{"compound": "gallium monophosphide", "system": "+0.75% (001) biaxial strain", "method": "PBEsol0", "calculated smallest direct gap [eV]": 3.350, "observed": "unstrained GaP (F-43m): smallest direct gap 2.78 eV (E0 end point of the alloy series)"}
{"compound": "zinc-blende CdTe", "space_group": "F-43m", "method": "GW (G0W0@PBE)", "calculated smallest direct gap [eV]": 1.480, "observed": "band gap 1.45 eV (cubic)"}
{"compound": "zinc telluride", "system": "-1.5% (110) biaxial strain", "method": "DFT-PBEsol", "calculated smallest direct gap [eV]": 1.254, "observed": "unstrained ZnTe (F-43m): band gap 2.26 eV"}
{"compound": "alpha-anhydrous beryllium sulfate", "system": "+2% (001) biaxial strain", "method": "HSE06@PBE", "calculated smallest direct gap [eV]": 9.079}
{"compound": "full-Heusler NbFe₂Al", "space_group": "Fm-3m", "method": "DFT-PBEsol", "calculated smallest direct gap [eV]": 0.195}
{"compound": "boron nitride", "space_group": "F-43m", "system": "-1% (001) biaxial strain", "method": "HSE06@PBE", "calculated smallest direct gap [eV]": 10.60, "observed": "BN (hexagonal (layered), P63/mmc): smallest direct gap 6.42 eV (film, 300 K, photocurrent excitation spectroscopy)"}
{"compound": "LaScO3", "space_group": "P-6m2", "system": "at 6 GPa", "method": "MS2", "calculated smallest direct gap [eV]": 2.202, "observed": "LaScO3 (Pnma) at ambient pressure: band gap 6.0 eV (onset of optical conductivity)"}
{"compound": "rock-salt calcium monoselenide", "space_group": "Fm-3m", "system": "+1% (001) biaxial strain", "method": "PBE+D3", "calculated smallest direct gap [eV]": 3.134, "observed": "unstrained CaSe (NaCl type, Fm-3m): smallest direct gap 4.9 eV (single crystal, 2 K, direct gap at X point)"}
{"compound": "rock-salt lithium chloride", "space_group": "Fm-3m", "system": "+1.2% (001) biaxial strain", "method": "DFT (r2SCAN)", "calculated smallest direct gap [eV]": 7.270, "observed": "unstrained LiCl (rock-salt, Fm-3m): band gap 9.5 eV (approximate)"}
{"compound": "KZnAs", "space_group": "P63/mmc", "method": "HSE06@PBE", "calculated smallest direct gap [eV]": 1.216}
{"compound": "Cd₂SSe", "space_group": "P-4m2", "system": "+2% strain applied along the [001] axis", "method": "GW (G0W0@PBE)", "calculated smallest direct gap [eV]": 1.502}
{"compound": "rock-salt barium monosulfide", "space_group": "Fm-3m", "method": "GW (G0W0@PBE)", "calculated smallest direct gap [eV]": 3.528, "observed": "smallest direct gap 3.94 eV (NaCl type, single crystal, 2 K, direct gap at X point)"}